Simulation summary

MACE-MPA-0 (machine-learned potential) gives Ti2ZnCdO6 (R3) a Hill-averaged shear modulus GH of 47.60 GPa, a polycrystalline Young's modulus (Hill) of 129.7 GPa, an elastic stiffness constant C11 of 282.3 GPa, an elastic stiffness constant C12 of 142.4 GPa, an elastic stiffness constant C13 of 90.06 GPa and an elastic stiffness constant C33 of 226.2 GPa. LDA gives Ta2O5 (tantalum pentoxide) (Pmm2) a V/N of 11.9 A^3/atom. In experiments on Ta2O5 (Pmmm), the volume is 12.73 Å³/atom (diffraction). GGA-PBEsol predicts that a two-dimensional crystal of BiSbTe3 (+1.5% biaxial strain in its plane) has a lowest zone-centre optic mode frequency (negative when imaginary) of 42.52 1/cm. MACE-MPA-0 (machine-learned potential) gives TiHfPb2O6 (P4/mmm) an elastic stiffness constant C44 of 79.89 GPa, a Voigt-Reuss-Hill Poisson ratio ν_VRH of 0.286, a vL (polycrystal) of 5.627 km s⁻¹, a vt (polycrystal) of 3.081 km s⁻¹ and a Debye temperature ΘD from the average sound velocity of 429.9 K. GGA-PBE predicts that YLuO3 (P3m1) (on the lattice of LaLuO3) has an average nearest-neighbor distance at the 7-coordinate Y site of 2.445 angstrom. SevenNet-0 (machine-learned potential) predicts that RuZrSr2O6 (P4/mcc) has an enthalpy of formation of -2.51 eV/atom. MACE-MPA-0 (machine-learned potential) gives Mn3Ru3In2C2 (Pmmm) (remark: not the ground state) a V/N of 13.3 A^3/atom. PET-OMat-S (machine-learned potential) gives ordered Ta0.25Nb0.75P (Cmmm) a lowest zone-centre optic mode frequency (negative when imaginary) of -158.8 1/cm. LDA predicts that NiS (P42/mmc) (on the lattice of PtS) has a net magnetic moment μ of 0.00 μB per atom. GGA-PBE gives CdZnNb2O7 (C2) a theoretical smallest direct gap of 3.238 eV. GGA-PBEsol predicts that stannite-type HgCu2GeS4 (-2% biaxial strain in the (001) plane) has an elastic strain energy of 4.410 meV atom⁻¹ and a mean in-plane normal stress in the tension-positive convention of -1.770 GPa. LDA gives a sheet of Bi2InSbSe6 (remark: doubtful) a valence band maximum below the vacuum level of 6.03 eV. GGA-PBE predicts that HfGe3O8 (C2/m) has a V/N of 10.5 A^3/atom. GGA-PBE predicts that Ni8Ge3Si5 (Cm) (remark: doubtful: it includes the strain energy of another functional's geometry) has an enthalpy of formation of -0.39 eV/atom. PET-OMAD-S (machine-learned potential) predicts that ordered GaP0.75Sb0.25 (R3m) (remark: without LO-TO splitting) has a top zone-centre optical mode of 360 1/cm. MACE-MPA-0 (machine-learned potential) gives SiC4 (R3m) (-1% biaxial strain in the (0001) plane) an elastic strain energy of 3.295 meV atom⁻¹ and a mean in-plane normal stress in the tension-positive convention of -6.999 GPa.